DFT results

PBE run on CuAu4 (space group R-3m, No. 166) finished: volume = 16.9 Å³ per atom
HSE06@PBE run on Cd2SeTe (space group R3m) finished: computed widest gap near the Fermi level = 0.959 eV, computed gap between filled and empty levels = 0.959 eV
PBEsol run on AlInSb2 (space group I-42d, No. 122), Si at the Sb position (SiSb), 1 out of 16 finished: lattice constant a = 6.345 Å, lattice constant c = 12.45 Å, mean distance from the doped site to its 4 nearest neighbours = 2.528 Å, change in volume per atom = -1.583 %
PET-OMat-S+D3(BJ) (machine-learned potential) run on Sn2SSe3 (space group P21/m) finished: bulk modulus = 37 GPa
r2SCAN run on MoTiN2 (space group P-6m2, No. 187), C at the N position (CN), 1 out of 18 finished: density of states within about 0.4 eV of the Fermi level = 0.312 states/eV per atom
MACE-MPA-0 (machine-learned potential) run on Hf2Zr2CN3 (space group R3m), Se substituting for N (next to 3 Hf and 3 Zr), 1 in 12 finished: substitution energy = 3.98 eV
r2SCAN run on HgCdSSe (space group R3m, No. 160), (11-20) face, 4.3 Å thick finished: ionization energy = 5.86 eV
r2SCAN run on LuRbS2 (space group R-3m, No. 166), neutral Rb self-interstitial (Rb_{i}), 28 atoms per supercell, pure elements as reference finished: formation energy = 3.31 eV
LDA run on ZrTiN2 (space group R-3m), (10-10) surface, 4.5 Å film finished: mean distance to the nearest neighbour = 1.981 Å, distance between the film's outermost nuclei = 3.371 Å, shortest distance between two atoms = 1.881 Å
PBEsol+D3(BJ) run on CdCl2 (space group R-3m, No. 166), two-dimensional crystal, 3L finished: electron affinity = 4.44 eV
r2SCAN run on Al2RbKGe2O8 (space group P3, No. 143), H at the O position (HO) (site 3 of 4), dopant: H, 4.17% finished: net spin moment of the cell = 1 μB, largest spin moment on one atom = 0.297 μB
PW91 run on CsI3 (space group Pnma, No. 62), (0 0 1) face, 5.2 Å thick finished: computed smallest direct gap = 2.010 eV; vs lab value: bulk CsI3 (Pnma): band gap 1.79 eV (single crystal)
RPBE run on InGaAl2O6 (space group R3), neutral Al-on-In antisite, 40-atom cell finished: computed widest gap near the Fermi level = 3.493 eV, computed gap between filled and empty levels = 3.493 eV
r2SCAN+D3(BJ)-ATM run on Sn4As3P (space group Pm-3m, No. 221) finished: density of states within about 0.4 eV of the Fermi level = 0.314 states/eV per atom
r2SCAN run on Cd3F2Cl4 (space group I4/mmm) finished: mean electronic relative permittivity = 2.656
MACE-MPA-0 (machine-learned potential) run on Ga4Al2As5P (space group P1) finished: longitudinal speed of sound in a polycrystal = 5.272 km/s, transverse speed of sound in a polycrystal = 2.825 km/s, elastic Debye temperature = 329.4 K
PBE run on wurtzite BP (space group P63mc) (remark: doubtful) finished: mean electronic relative permittivity = 9.099; vs lab value: BP (F-43m): electronic permittivity 7.8 (300 K)
PBE run on NiIrSi2 (space group Pmn21, No. 31), (1 0 0) face, 5.2 Å thick finished: work function = 4.80 eV
PBEsol run on Ga5P2As3 (space group Imm2, No. 44), (1 0 0) face, 5.9 Å thick finished: surface energy = 0.81 J/m²
PBEsol run on Co2NiSi6 (space group P-3m1), (10-10) surface, 6.5 Å film finished: mean distance to the nearest neighbour = 2.269 Å, distance between the film's outermost nuclei = 5.335 Å, shortest distance between two atoms = 2.256 Å
PBEsol run on Al2O3 (space group R3m, No. 160), (11-20) face, 7.6 Å thick finished: electron affinity = 3.52 eV; vs lab value: Al2O3 (amorphous): electron affinity 3 eV
WC run on In5P2AsSb2 (space group R3m, No. 160) (remark: doubtful: it includes the strain energy of another functional's geometry) finished: formation energy = -0.11 eV per atom
PET-OMat-S (machine-learned potential) run on Pd2Ni2GeSi3 (space group Pm, No. 6) finished: volume = 14.0 Å³ per atom
SCAN run on GaPO4 (space group I-4, No. 82), (1 0 0) face, 7.4 Å thick finished: ionization energy = 8.96 eV
PBE run on TiHfCSi (space group Pmc21, No. 26), S at the C position (SC), 1 out of 8 finished: density of states within about 0.4 eV of the Fermi level = 0.402 states/eV per atom
r2SCAN run on TaC, thin film exposing the (110) face, around 8 angstroms thick, outermost tantalum swapped out for titanium finished: mean distance to the nearest neighbour = 2.012 Å, height between the outermost atoms = 6.667 Å, distance from a replaced site to the nearest atom of the rest of the film = 1.976 Å
PBEsol run on AsTaO4 (space group Pc, No. 7) finished: volume = 12.7 Å³ per atom
PBEsol run on WTiN (space group P3m1, No. 156) finished: bulk modulus = 274 GPa
optB88-vdW run on BaSrBiNbO6 (space group I-4) finished: formation energy = -2.83 eV per atom
LDA run on ZrHf (space group P-3m1, No. 164) (remark: doubtful: it includes the strain energy of another functional's geometry) finished: formation energy = 0.01 eV per atom
PBE run on Ag2CaP2 (space group I4/mmm, No. 139), neutral P vacancy (VP), cell size N_atoms = 25 finished: largest shift of a host atom = 0.168 Å
LDA (VWN) run on cubic SnTe, (0 0 1) face, 9.4 Å thick finished: computed band gap = 0.20 eV; vs lab value: bulk SnTe (NaCl type, Fm-3m): band gap 0.18 eV (300 K)